Computed values

Crystal; Space group; System; Theory; Remark; Mean atomic volume [A^3/atom]; experiment
Na2AgAuSe2; P-6m2; -; hybrid DFT (HSE06); -; 23.1; -
MnBi2CuO6; C2/m, monoclinic; -; BEEF-vdW; not the ground state; 12.8; -
YTeF; Cmcm, orthorhombic; -; DFT-PBEsol; -; 24.0; -
L12 Pt3Ni; Pm-3m; -; vdW-DF-C09; -; 14.0; -
diphosphorus trisulfide; P21/c, monoclinic; -; r2SCAN+D3(BJ); -; 22.6; -
SnCuHf; P-6m2, hexagonal; -; r2SCAN+rVV10+SOC; -; 18.1; -
ZnAuNi2; Cmmm, orthorhombic; -; DFT (r2SCAN); -; 12.9; -
GaAgY2; Amm2, orthorhombic; -; hybrid DFT (HSE06); -; 24.4; -
2H-SiC; P63mc; +1% uniaxial strain along [11-20]; PBEsol+D3; -; 10.4; unstrained SiC (P63mc): volume 10.34 Å³/atom (diffraction)
Zn3Pb3Te5Se; Cm, monoclinic; -; rVV10; -; 34.4; -
CuAu-ordered copper indium diselenide; -; -1.5% (001) biaxial strain; PET-OMAD-S+D3(BJ) (machine-learned potential); -; 23.1; unstrained CuInSe2 (I-42d): volume 24.24 Å³/atom (diffraction)
HfCaN2; P4/nmm, tetragonal; -; PET-MAD-S 1.6 (machine-learned potential); -; 15.8; -
Ge4Sn2S4TeSe; Cm; -1% biaxial strain in the (001) plane; DFT-PBEsol; -; 22.0; -
ZnRu3; P-6m2, hexagonal; +1% (10-10) biaxial strain; DFT-PBEsol; -; 13.6; -
ZnNaSH; R-3m, rhombohedral; -; rev-vdW-DF2; -; 16.7; -
NiAuP; P4/nmm, tetragonal; -; DFT-PBEsol; -; 14.0; -
Cs3RbSr2Ca2As4; Fmm2; -; DFT (r2SCAN); -; 38.9; -
MgRh5; R32; -; mBEEF; -; 13.8; -
Bi2Hf3; R-3m, rhombohedral; -; OFR2; -; 24.4; -
RhTi2; I4/mmm, tetragonal; +0.5% (100) biaxial strain; SCAN+rVV10; -; 15.1; -
SnMgTe2; P3m1, trigonal; -; DFT (r2SCAN); -; 34.3; -
CsNaLiP; R3m; -; DFT (LDA); -; 28.2; -
copper germanium sulfide; Imm2, orthorhombic; uniaxial [001] strain of -1.2%; CHGNet 0.3.0 (machine-learned potential); -; 18.8; -
InB3N4; P-43m, cubic; -; SevenNet-0 (machine-learned potential); -; 8.2; -